{"formula": "Na2HgSnSe4", "sg": "I-4", "xc": "r²SCAN+rVV10", "calculated band gap [eV]": 1.44}
{"formula": "Mg4MnTe5", "sg": "I-4", "xc": "hybrid DFT (HSE06)", "calculated band gap [eV]": 3.28}
{"formula": "ordered Mg0.25Zn0.75Se", "sg": "I-42m", "xc": "DD-r²SCANH with spin-orbit coupling", "calculated band gap [eV]": 3.13}
{"formula": "epsilon-lutetium sesquisulfide", "expt.": "band gap 3.2 eV", "xc": "hybrid DFT (HSE06)", "calculated band gap [eV]": 3.49}
{"formula": "CuGa2AsS2", "sg": "I-4m2", "xc": "DD-RSH-CAM with spin-orbit coupling", "calculated band gap [eV]": 1.44}
{"formula": "Cu2BeSiS4", "sg": "I-4", "xc": "hybrid DFT (HSE06)", "calculated band gap [eV]": 2.99}
{"formula": "AgIn3P2Te2", "sg": "P-4m2", "xc": "hybrid DFT (HSE06)", "calculated band gap [eV]": 0.73}
{"formula": "zircon (ZrSiO4)", "expt.": "band gap 7.1 eV (estimate from synchrotron-excited luminescence spectra)", "xc": "G0W0 with spin-orbit coupling", "calculated band gap [eV]": 7.30}
{"formula": "Cd2Si2AsP3", "sg": "C2", "xc": "DD-RSH-CAM with spin-orbit coupling", "calculated band gap [eV]": 1.89}
{"formula": "cadmium carbodiimide", "sg": "R-3m", "xc": "DD-r²SCANH with spin-orbit coupling", "calculated band gap [eV]": 4.53}
{"formula": "Pt2In2O7", "sg": "Fd-3m", "xc": "DFT (r2SCAN)", "calculated band gap [eV]": 2.74}
{"formula": "CsGaPH", "sg": "P3m1", "xc": "hybrid DFT (HSE06)", "calculated band gap [eV]": 2.28}
{"formula": "zirconium(IV) molybdate", "sg": "Pmn21", "xc": "hybrid DFT (HSE06)", "calculated band gap [eV]": 4.63}
{"formula": "AlTe", "sg": "R3m", "xc": "hybrid DFT (HSE06)", "calculated band gap [eV]": 1.52}
{"formula": "LuInO3", "sg": "P63cm", "xc": "PBE0", "calculated band gap [eV]": 4.09}
{"formula": "rubidium tellurite", "sg": "C2/m", "xc": "PBE0", "calculated band gap [eV]": 5.58}